At the PET-OMat-S (machine-learned potential) level, trigonal Co2CdMgO4 (P3m1) (remark: not the ground state) shows a volume of 13.4 Å³ per atom.
According to PBE+D3(BJ), hexagonal AlB3N4 (P-6m2) has a volume of 10.2 Å³ per atom.
At the DFT-PBEsol level, trigonal Nb2ZrCN2 (P3m1) shows a volume of 11.1 Å³ per atom.
At the DFT (LDA) level, WC-type molybdenum phosphide (at 2.5 GPa) shows a volume of 13.8 Å³ per atom. Experiment gives MoP (P-6m2) at ambient pressure a volume of 14.35 Å³/atom (diffraction).
According to GFN1-xTB (tight binding), monoclinic SiGe (P21/m) has a volume of 23.1 Å³ per atom.
At the DFT-r2SCAN level, CsCu2Cl3 (Cmcm) (+1.5% biaxial strain in the (001) plane) shows a volume of 26.7 Å³ per atom. Measurements on unstrained CsCu2Cl3 (Cmcm) find a volume of 26.35 Å³/atom (diffraction).
According to r2SCAN+rVV10, monoclinic NbMoS3Se (Pm) has a volume of 19.3 Å³ per atom.
At the DFT-r2SCAN level, C16 FeZr2 (+1.5% uniaxial strain along [100]) shows a volume of 18.6 Å³ per atom. Experiment gives unstrained FeZr2 (I4/mcm) a volume of 19.01 Å³/atom (diffraction).
According to PBE+D3(BJ), orthorhombic InB3N3As (Pmm2) (at 0.5 GPa) has a volume of 17.9 Å³ per atom.
At the DFT-r2SCAN level, rhombohedral Ga6InSb7 (R3m) shows a volume of 29.8 Å³ per atom.
At the DFT-PBE level, trigonal CuAl2 (P-3m1) shows a volume of 14.8 Å³ per atom. In experiments on CuAl2 (I4/mcm), the volume is 14.96 Å³/atom (diffraction).
At the PBE+U level, trigonal Mn2Na14O9 (P-3) shows a volume of 14.8 Å³ per atom. Experiment gives it a volume of 14.41 Å³/atom (diffraction).
According to DFT-r2SCAN, gamma-dicalcium silicate has a volume of 13.8 Å³ per atom. When it is measured, the volume is 14.02 Å³/atom (diffraction).
At the DFT-PBE level, hexagonal Mo3NaSe3 (P63/m) (-1% biaxial strain in the (11-20) plane) shows a volume of 21.5 Å³ per atom.
According to DFT-PBEsol, rhombohedral scandium aluminate (ScAlO3) (R3c) (+1% uniaxial strain along [1-100]) has a volume of 9.8 Å³ per atom. When unstrained ScAlO3 (Pnma) is measured, the volume is 9.30 Å³/atom (293 K, diffraction).
According to DFT-PBEsol, trigonal AlGaInSb3 (P3m1) (-1% uniaxial strain along [1-100]) has a volume of 30.6 Å³ per atom.
At the MACE-MPA-0 (machine-learned potential) level, orthorhombic YGa3N4 (Amm2) shows a volume of 13.4 Å³ per atom.
According to PBE+D3(BJ), monoclinic lithium tetrachlorogallate (LiGaCl4) (C2/m) has a volume of 21.0 Å³ per atom.
At the PBE+D3(BJ) level, trigonal MoNbSe2S2 (P3m1) shows a volume of 19.2 Å³ per atom.
According to DFT-PBEsol, In2GaSb2Bi (Imm2) has a volume of 33.7 Å³ per atom.
At the SevenNet-0 (machine-learned potential) level, PbTeO3 (P21/m) (-1% uniaxial strain along [010]) shows a volume of 18.0 Å³ per atom. Measurements on unstrained PbTeO3 (C2/c) find a volume of 17.46 Å³/atom (295 K, diffraction).
According to DFT-PBEsol, GaAl2Sb3 (I-4m2) has a volume of 29.1 Å³ per atom.
At the SevenNet-0 (machine-learned potential) level, tetragonal praseodymium oxychloride (PrOCl) (P4/nmm) (+1.5% biaxial strain in the (001) plane) shows a volume of 19.6 Å³ per atom. Experimentally, unstrained PrOCl (P4/nmm) has a volume of 18.63 Å³/atom (diffraction).
According to GFN1-xTB (tight binding), spinel Ti2LiO4 (-1.5% biaxial strain in the (001) plane) has a volume of 7.9 Å³ per atom. As measured, unstrained Ti2LiO4 (Fd-3m) has a volume of 10.55 Å³/atom (diffraction).
At the DFT-PBEsol level, L12 PtFe3 (-2% uniaxial strain along [001]) shows a volume of 12.3 Å³ per atom. Measurements on unstrained PtFe3 (Pm-3m) find a volume of 12.97 Å³/atom (diffraction).
According to DFT-PBEsol, K2TeOF4 (Cmcm) (at 20 GPa) has a volume of 12.4 Å³ per atom. In the lab, K2TeOF4 (Cmcm) at ambient pressure shows a volume of 17.95 Å³/atom (diffraction).
According to PBE+D3(BJ), trigonal Pt3Ti2Se10 (P-3m1) (-1.2% biaxial strain in the (0001) plane) has a volume of 20.4 Å³ per atom.
According to MACE-MPA-0 (machine-learned potential), orthorhombic VHf3O8 (Pmmm) has a volume of 10.5 Å³ per atom.
At the PET-OMat-S (machine-learned potential) level, orthorhombic Sn4Na9 (Cmcm) shows a volume of 28.9 Å³ per atom. In experiments on it, the volume is 28.99 Å³/atom (diffraction).
At the PET-OMat-S (machine-learned potential) level, orthorhombic nickel monoboride (NiB) (Pnma) shows a volume of 8.0 Å³ per atom. In the lab, NiB (Cmcm) shows a volume of 8.02 Å³/atom (diffraction).
According to PET-OMat-S (machine-learned potential), TaSi5C6 (P31m) has a volume of 11.1 Å³ per atom.
At the PET-OMat-S (machine-learned potential) level, cubic Re2Mn2O7 (Fd-3m) shows a volume of 12.1 Å³ per atom.